Simulation summary

r2SCAN+rVV10 run on Se4TeY5 in C2/m finished: magnetic moment = 0.00 μ_B/atom
B3LYP run on CaN6 in Fddd finished: V/N = 13.8 Å³/atom
AMSET without the carriers' screening of phonons (r2SCAN's bands fitted to HSE06's, with spin-orbit coupling) run on CdGeP2 chalcopyrite finished: POP share of the total hole scattering rate at 300 K (pure crystal) = 96 %, p-type power factor anisotropy at 300 K (AMSET, best-axis peak over worst-axis value at the same doping) = 1.1, peak thermoelectric power factor (PF) for holes along the most favorable axis calculated with AMSET at 300 K = 13.8 μW/(cm K²), AMSET electrical conductivity at 300 K for a hole concentration of 10¹⁹ cm⁻³ = 207 S/cm, AMSET-calculated mobility at 300 K for a hole concentration of 10¹⁹ cm⁻³ = 129 cm2/V·s
linear response in r2SCAN run on fcc Zr finished: e-ph coupling parameter λ from the r²SCAN meta-GGA = 1.28; vs observed: Zr (P63/mmc): electron–phonon coupling constant 0.41 (empirical value)
hybrid DFT (HSE06) run on Cd2ZnO3 in Imm2 finished: theoretical minimum direct band gap = 1.26 eV, theoretical band-gap energy (incl. SOC) = 1.25 eV
Boltzmann equation in r2SCAN+rVV10, with Cd's mass set to 24 run on CdIn4P4S in R3m, temperature: 300, grain: 20, mass of: Cd, mass: 24.0 finished: average lattice thermal conductivity at 300 K (BTE, r2SCAN) with the atomic mass of one element changed = 23.17 W/mK, lattice thermal conductivity along the most conductive direction at 300 K (BTE, r2SCAN, atomic mass of one element changed) = 27.33 W/mK, lattice thermal conductivity along the least conductive direction at 300 K (BTE, r2SCAN, one element's atomic mass modified) = 14.84 W/mK, lattice thermal conductivity anisotropy κ_max/κ_min at 300 K with one element's mass changed (BTE, r2SCAN) = 1.84, isotopically pure average lattice thermal conductivity at 300 K (r2SCAN, BTE, one element's mass changed) = 23.28 W/mK, average phonon linewidth-to-frequency ratio at 300 K from the r2SCAN Boltzmann transport equation with the mass of one element modified = 0.74 %
DFT (r2SCAN) run on InS3Y in P2_12_12_1 finished: mass density = 4.50 g/cm³, decomposition energy ΔEd (compound minus competing phases) = 51 meV/atom, atomisation energy per atom = 4.61 eV per atom
an optimally tuned hybrid (PBE-based) run on GeNaTe2 in P-1 finished: tuned SR EXX fraction = 37.5 %, position variance ⟨r²⟩ − ⟨r⟩² of the tuning Wannier function = 2.92 Å²
an independent-particle absorption spectrum (r2SCAN, shifted to HSE06's gap) run on Gd3InO6 in Ia-3, gap: HSE06, wavelength: 589, thickness: 500 finished: theoretical absorption onset relative to the band gap = 0.11 eV, n at 589 nm = 2.01, birefringence (λ = 589 nm) = 0.000
r2SCAN+rVV10 run on AsNiSc2 in P2_1/m, (001) face finished: surface energy per unit area = 1.51 J m-2
DFT (r2SCAN) run on tetragonal BaO2 in I4/mmm finished: formation energy = -2.09 eV per atom; vs observed: formation enthalpy -634.2 kJ/mol (298 K, Kubaschewski thermochemical tables)
r2SCAN+rVV10 run on Rb2S5 in P2_12_12_1 finished: bulk modulus = 16 GPa
r2SCAN's bands fitted to HSE06's (with spin-orbit coupling) run on Hf2N2S in Immm finished: energy gap Eg of the band structure used, at the HSE06+SOC level = 3.19 eV
hybrid DFT (HSE06) run on GeO4Sr2 in Fd-3m finished: birefringence Δn (λ = 193 nm, HSE06 bands) = 0.000, n(193 nm, HSE06) = 2.10
DFT (r2SCAN) run on Co2Lu2Mn in Immm finished: mass density = 9.94 g/cm³, decomposition energy ΔEd (compound minus competing phases) = 39 meV/atom, atomisation energy per atom = 4.43 eV per atom, density of states at the Fermi energy = 0.59 per eV per atom
Boltzmann equation in the hybrid HSE06 run on Ba4OF6 in P42/nmc, temperature: 300 finished: average lattice thermal conductivity at 300 K from the Boltzmann transport equation (HSE06) = 3.08 W/mK, HSE06-BTE phonon thermal conductivity at 300 K, minimised over all directions = 2.75 W/mK, ratio of κL along the most conductive direction to that along the least conductive at 300 K (Boltzmann transport, HSE06) = 1.18, average phonon linewidth as a percentage of frequency at 300 K from a BTE calculation at the HSE06 level = 4.14 %, off-diagonal fraction κOD/κL at 300 K from phonon Boltzmann transport at the HSE06 level = 10.64 %
DFT (r2SCAN) run on AsLiSr in Pnma, (013) face finished: surface energy per unit area = 0.76 J m-2
Boltzmann equation in the hybrid HSE06 run on CuGa2AsSe2 in I-4m2, temperature: 300 finished: average lattice thermal conductivity at 300 K from the Boltzmann transport equation (HSE06) = 8.61 W/mK, HSE06-BTE phonon thermal conductivity at 300 K, minimised over all directions = 6.28 W/mK, ratio of κL along the most conductive direction to that along the least conductive at 300 K (Boltzmann transport, HSE06) = 1.56, average phonon linewidth as a percentage of frequency at 300 K from a BTE calculation at the HSE06 level = 1.49 %, off-diagonal fraction κOD/κL at 300 K from phonon Boltzmann transport at the HSE06 level = 1.09 %
Boltzmann equation in r2SCAN run on wolframite-type GaO4Ta finished: fraction of the phonon thermal conductivity carried by interband tunneling at 300 K (r2SCAN BTE) = 4.84 %, anisotropy factor κ_lat(max)/κ_lat(min) at T = 300 K from the BTE with the r2SCAN meta-GGA = 1.72, lattice thermal conductivity along the least conductive direction at 300 K (BTE, r2SCAN) = 6.74 W/mK, mean relative phonon linewidth at 300 K (r2SCAN) = 1.9 %, κl,avg at T = 300 K (r²SCAN) = 9.45 W/mK
an optimally tuned hybrid (PBE-based) run on T2-MgAl2C2 in P-3m1 finished: offset of the lowest direct gap above the band gap, calculated with the optimally tuned hybrid = 1.32 eV, tuned SR EXX fraction = 19.8 %, position variance ⟨r²⟩ − ⟨r⟩² of the tuning Wannier function = 2.31 Å²
Meep, on r2SCAN+rVV10 run on CdHg3Te4 in P-43m finished: WGP extinction ratio at 365 nm = 16.6 dB, pass-axis transmittance of the wire grid at 365 nm = 70 %
hybrid DFT (HSE06) run on STeZr in P3m1 finished: theoretical minimum direct band gap = 0.75 eV
r2SCAN+rVV10 run on O8SnTi3 in Cmmm finished: V/N = 10.8 Å³/atom
DFT (r2SCAN) run on alpha-CdO4S in Pmn2_1 finished: formation energy = -1.53 eV per atom; vs observed: formation enthalpy -933.4 kJ/mol (single crystal, 298 K)
Boltzmann equation in r2SCAN, with Hg's mass set to 24.3 run on HgMgP4Si2 in I-4, temperature: 300, grain: 20, mass of: Hg, mass: 24.3 finished: share of κ_lat due to interband phonon tunnelling at 300 K (r2SCAN, Boltzmann equation, mass substitution on one element) = 1.01 %, r2SCAN BTE 4ph share of heat-carrying phonon scattering at T = 300 K with mass substitution on one element = 12.2 %, mean free path Λ50 at which the normalized cumulative κ_lat reaches 0.5 (r²SCAN BTE, one element's mass modified, T = 300 K) = 182.1 nm, lattice thermal conductivity along the a axis at 300 K from the Boltzmann transport equation in r2SCAN with the atomic mass of one element changed = 16.33 W/mK, b-direction κph at 300 K from the Peierls–Boltzmann equation at the r²SCAN level, with one element assigned a different atomic mass = 16.33 W/mK, κph ∥ c (300 K, phonon BTE, DFT-r2SCAN, modified mass for one element) = 17.09 W/mK
r2SCAN+rVV10 run on As2In2Rb in C2/m, (11-1) face finished: vacuum work function = 3.69 eV
DFT (r2SCAN) run on Pd7Au in Fm-3m finished: bulk modulus = 179 GPa
the bands' velocities (r2SCAN, with PBEsol's spin-orbit correction) run on NbSe2Ta3 in P4mm finished: ωp (r2SCAN + SOC correction, if any) = 2.48 eV
DFT (r2SCAN) run on Mo5B3 in I4/mcm, (114) surface finished: surface energy per unit area = 3.19 J m-2
r2SCAN, for the best-conducting or the mean polarisation run on γ′-Fe3NNi (remark: above a zero of ε1 at 1.19 eV that is too damped to count) finished: energy ħω_pl of the lowest plasma resonance (highest-conductivity or mean polarisation) = 12.93 eV
DFT (r2SCAN) run on Sc2TiO5 in Cmc21 finished: largest principal value of the lattice thermal conductivity tensor at 300 K calculated with the r²SCAN functional = 9.60 W/mK
r2SCAN+rVV10 run on cubic antiperovskite AlLa3N finished: shear modulus μ = 46 GPa, elastic modulus (E) = 114 GPa